First-principles data

orthorhombic S1 Sn2 Te1 (space group Pmc2₁) was studied in GGA-PBEsol, where its formation energy equals -0.34 eV per atom.
orthorhombic intermetallic Ca₂Nb₄IrPt₃ (space group Amm2) was studied in GGA-PBEsol, where its transverse speed of sound in a polycrystal equals 1.278 km/s and its elastic Debye temperature equals 158.3 K.
rhombohedral As1 S1 Sc2 (space group R3̄m) was studied in r2SCAN meta-GGA, where its density of states within about 0.4 eV of the Fermi level equals 0.393 states/eV per atom.
Within DFT-LDA, O_S in 1T-TaS₂ (doped with 12.5% oxygen) is found to have a density of states within about 0.4 eV of the Fermi level of 0.441 states/eV per atom.
monoclinic SrCaN₄ (strontium calcium nitride) (space group C2) was studied in GGA-PBEsol, where its density of states within about 0.4 eV of the Fermi level equals 0.445 states/eV per atom, its shear modulus (Hill average) equals 35.38 GPa, its Young's modulus (Hill average) equals 90.80 GPa and its Poisson's ratio (Hill average) equals 0.283.
Within HSE06 hybrid DFT, Y3GaSi3 (space group Imm2) is found to have a density of states within about 0.2 eV of the Fermi level of 0.303 states/eV per atom.
Experiment gives LaNiO2 (P4/mmm) a = 3.958, c = 3.363 Å (infinite-layer tetragonal, 300 K, powder XRD). Within r2SCAN meta-GGA, LaNiO2 (space group P4/mmm) is found to have a lattice constant a of 3.955 Å and a lattice constant c of 3.359 Å.
Cu3Ni3Sn2 (space group Pm) was studied in r2SCAN meta-GGA, where its mean distance from Cu to its 12 nearest neighbours equals 2.650 Å and its mean distance from Ni to its 12 nearest neighbours equals 2.651 Å.